First-principles data

When rhombohedral SnGeSTe (R3m, no. 160) is calculated with rev-vdW-DF2, the calculated bandgap is 0.36 eV.
When tetragonal LaZnSbO (P4/nmm, no. 129) is calculated with LDA, the calculated bandgap is 0.00 eV.
When tetragonal perovskite SnTiO3 is calculated with HSEsol, the calculated bandgap is 1.92 eV. In experiments on SnTiO3 (R-3), the band gap is 1.82 eV (powder, diffuse reflectance).
We ran HSE06 on trigonal Pb2Bi2Te5 (P-3m1, no. 164) and found that its calculated bandgap is 0.00 eV.
We ran BLYP on a free-standing 2D crystal of SnPtS4 (+3% uniaxial strain along the shortest lattice vector) and found that its calculated bandgap is 1.26 eV.
We ran LDA on B1 rubidium chloride and found that its calculated bandgap is 4.56 eV. Experiment gives it a band gap of 8.35 eV (NaCl structure).
We ran HSE06 on monoclinic Sc7InN8 (C2/m, no. 12) ((010) plane strained biaxially by +1%) and found that its calculated bandgap is 1.48 eV.
When YHfC4 (Pmmm) is calculated with PBE, the calculated bandgap is 0.00 eV.
When HfSn2S3Se3 (P3m1) is calculated with HSE06, the calculated bandgap is 0.99 eV.
We ran PBEsol on hexagonal TlNbSi2 (P6_3mc, no. 186) and found that its calculated bandgap is 0.00 eV.
When a sheet of Hf2N2IBr is calculated with HSE06@PBE, the calculated bandgap is 1.98 eV.
When trigonal WTiSeTe3 (P3m1, no. 156) (under 3 GPa pressure) is calculated with HSE06 (remark: doubtful: the gap is so narrow that the bands may be crossed or inverted), the calculated bandgap is 0.11 eV.
We ran SCAN on monoclinic WMoTe4 (Cm, no. 8) ((100) plane strained biaxially by -1%) and found that its calculated bandgap is 0.97 eV.
When cubic KAgSnF6 (F-43m, no. 216) is calculated with r2SCAN, the calculated bandgap is 2.17 eV.
When shandite-type Co3InSnS2 (+2.25% shear, axes [11-20] and [0001]) is calculated with PBEsol, the calculated bandgap is 0.15 eV.
When MgZn2O3 (Imm2) (+2% biaxial strain in the (001) plane) is calculated with mBJ, the calculated bandgap is 3.23 eV. Experiment gives MgZn2O3 (alloy, P63mc) a band gap of 3.99 eV (film, optical transmission).
When monoclinic Ba2LaNbO6 (C2/m, no. 12) (+3% [001] uniaxial strain, lateral dimensions fixed) is calculated with PBE, the calculated bandgap is 3.06 eV.
When CuSnO2 (P4mm) is calculated with PBE+D3(BJ), the calculated bandgap is 0.00 eV.
When Hf2NbN3 (P-3m1) is calculated with r²SCAN+rVV10, the calculated bandgap is 0.00 eV.
We ran PBEsol on a free-standing 2D crystal of zirconium disulphide and found that its calculated bandgap is 0.89 eV.
We ran HSE06 on HfPtSi (F-43m) and found that its calculated bandgap is 1.86 eV.
We ran PBE+D3(BJ) on monoclinic PtSSe (C2/m, no. 12) (-2.4% biaxial (001) strain at constant perpendicular cell length) and found that its calculated bandgap is 0.00 eV.
When hexagonal GeSiO4 (P6_3, no. 173) is calculated with PBEsol, the calculated bandgap is 4.35 eV.
When trigonal Cd2Mg6S5Se3 (P3m1, no. 156) ((0001) plane strained biaxially by -1.5%) is calculated with PBE+D3(BJ), the calculated bandgap is 1.36 eV.